DFT results

Q: What does PET-OMat-S (machine-learned potential) give for Nb3VP4 in #25?
A: The G_VRH is 112.0 GPa, the Hill Young's modulus EH is 276.1 GPa, the Poisson's ratio (Voigt–Reuss–Hill average) is 0.233, the polycrystalline longitudinal sound velocity is 7.290 km s⁻¹, the transverse wave speed cT in a polycrystalline solid is 4.301 km s⁻¹ and the Debye temperature ΘD from the average sound velocity is 568.4 K.

Task: estimate the r2SCAN result for CaIrO3 (calcium iridate) in #63 (under 16 GPa).
Answer: spin polarisation of the electronic states near the Fermi level -57.46 %

Q: What does PBE0@PBE give for SnGeN2 in #46 ((001) in-plane biaxial strain of -2.25%, no out-of-plane cell relaxation)?
A: The calculated bandgap is 1.6 eV.

Q: What does PET-OMat-S+D3(BJ) (machine-learned potential) give for NdNaS2 in #166 (under biaxial strain of +0.5% in the (0001) plane) (remark: without LO-TO splitting)?
A: The highest optical phonon frequency at Γ is 262 cm-1.

Q: What does PBE+D3 give for ZnSe (zinc(II) selenide) in #180 (remark: without LO-TO splitting)?
A: The highest optical phonon frequency at Γ is 248 cm-1.
As measured, ZnSe (zinc blende, F-43m) has a highest zone-centre phonon of 205 cm⁻¹ (powder, 300 K, Raman scattering).

Q: What does PBE give for BiIn2Pd2 in #156 (keeping the Ni2In2Bi lattice)?
A: The mean nearest-neighbour distance is 2.731 Å and the mean radius of the first coordination shell around the palladium site is 2.827 Å.

Task: estimate the r2SCAN result for AuSbS2 in #160.
Answer: calculated minimum direct band gap 0.334 eV

Task: estimate the SCAN result for ZrTiN2 in P-6m2 (+0.75% biaxial strain in the (0001) plane).
Answer: N(E) within ~0.2 eV of EF 0.269 states/eV per atom, strain energy per atom 2.700 meV atom⁻¹ and average in-plane normal stress (+ tensile, − compressive) 4.523 GPa